Simulation summary

palladosilicide (palladium silicide) / DFT-r2SCAN / mean atomic volume 14.1 Å³/atom; vs experiment: volume = 13.94 Å³/atom (diffraction)